TiBiSc2O6 (space group R3) by PET-OMat-S (machine-learned potential) (remark: without LO-TO splitting) -> highest Γ-point phonon frequency 601 cm⁻¹
AgAlSeS (space group I212121) by LDA (remark: without LO-TO splitting) -> highest Γ-point phonon frequency 428 cm⁻¹
B6P (space group R-3m), under uniaxial strain of +0.5% in the [0001] direction by PBE (remark: without LO-TO splitting) -> highest Γ-point phonon frequency 1035 cm⁻¹
nitratine (NaNO3) (space group R-3c), at p = 3 GPa by PBE (remark: without LO-TO splitting) -> highest Γ-point phonon frequency 1394 cm⁻¹ [measured: NaNO3 (R-3c): highest zone-centre phonon 1384 cm⁻¹ (powder, film, micro-Raman)]